Simulation summary

When CsRbAgCuTe2 [P-6m2] (2 + 2 superlattice) is calculated with r²SCAN, the CBM effective mass is 0.12 m_0.

When TiNbCo₂Cu₂ [No. 164] is calculated with MACE-MPA-0 (machine-learned potential), the incompressibility is 161 GPa.

We ran DFT-LDA on NbIrCo₂ [No. 40] (remark: doubtful: it includes the strain energy of another functional's geometry) and found that its heat of formation is -0.3 eV/atom.

When NbNiPt [No. 59] (superlattice period 2 + 2) is calculated with SevenNet-0 (machine-learned potential), the heat of formation is -0.5 eV/atom.

We ran SevenNet-0 (machine-learned potential) on rutile (TiO₂) and found that its average volume per atom is 11 A^3/atom. In experiments on it, the volume is 10.41 Å³/atom (diffraction).

When InAl2GaAs2Sb2 [P1] is calculated with r²SCAN, the calculated energy band gap is 1.1 eV.

When Gd2SbO2 [I4/mmm] is calculated with GGA-PBEsol, the average volume per atom is 20 A^3/atom.

We ran r²SCAN+rVV10 on BaSrZn2Si2 [P4mm] and found that its density of states N(E) averaged over approximately EF ± 0.4 eV is 0.148 states/eV per atom.

When BaMgCoGa2 [P4/mmm] is calculated with MACE-MPA-0 (machine-learned potential), the stiffness matrix element C44 is 23.95 GPa, the Poisson's ratio (Hill) is 0.224, the isotropic aggregate VP is 4.505 km/s, the aggregate shear-wave velocity VS is 2.686 km/s and the Debye temperature from elastic wave velocities is 313.5 K.

When BaSrPb2Br2 [R3m] (1 + 1 superlattice) is calculated with SevenNet-l3i5 (machine-learned potential), the G_VRH is 4.72 GPa, the aggregate Young's modulus Y (VRH) is 13.29 GPa, the frequency of the highest optical mode at Γ in the computed cell is 116.5 1/cm, the Poisson's ratio (Hill) is 0.408, the isotropic aggregate VP is 2.267 km/s and the aggregate shear-wave velocity VS is 0.894 km/s.

We ran rVV10 on a sheet of Mn2SSe2 (two layers, parallel, Se over Se) and found that its work function φ is 5.4 eV.

When TaPd [No. 129] is calculated with RPA@r²SCAN, the heat of formation is -0.4 eV/atom.

We ran GGA-PBEsol on Ga₂VPO₈ [No. 81] (superlattice period 2 + 2) and found that its energy at which optical absorption first reaches 10 per micrometre is 3.785 eV, its optical reflectivity at a wavelength of 589 nm is 8.589 %, its real refractive index (589 nm) is 1.829, its extinction coefficient at 589 nm is 0.000, its real refractive index (193 nm) is 1.778 and its extinction coefficient at 193 nm is 0.749.

We ran r²SCAN on MoSi2-type TaNi₂ and found that its calculated energy band gap is 0.0 eV.

We ran GGA-PBEsol on LiCo₂Si [No. 225] and found that its average volume per atom is 10 A^3/atom.

When UAuSn [No. 194] is calculated with GGA-PBEsol, the density of states N(E) averaged over approximately EF ± 0.4 eV is 1.528 states/eV per atom, the spin polarization near the Fermi level is 44.85 % and the maximum site-projected spin moment is 2.521 μ_B. In the lab, UAuSn (alloy, P63/mmc) shows an ordered moment of 1.1 μB (for U, neutron powder diffraction).